Lu5ScGa10O24 in I4122 by DFT (r2SCAN) => mean atomic volume 11.2 Å³ per atom
orthorhombic Th3Ni4 in Immm, orthorhombic by DFT-PBE => mean atomic volume 20.4 Å³ per atom
monoclinic W2O3Se5 in Cc, monoclinic by r2SCAN+rVV10 => mean atomic volume 24.5 Å³ per atom
orthorhombic LuRe2SiC in Cmcm, orthorhombic by DFT (r2SCAN) => mean atomic volume 15.2 Å³ per atom
1T-vanadium(II) chloride in P-3m1, trigonal by r2SCAN+rVV10 => mean atomic volume 21.1 Å³ per atom
LuRh2 Laves phase by DFT-PBE => mean atomic volume 17.4 Å³ per atom [experimental value: volume 16.58 Å³/atom (diffraction)]
tetragonal CeCo2As2 in I4/mmm, tetragonal by DFT (r2SCAN) => mean atomic volume 16.6 Å³ per atom
monoclinic CsPdTe in C2/m, monoclinic by r2SCAN+rVV10 => mean atomic volume 35.0 Å³ per atom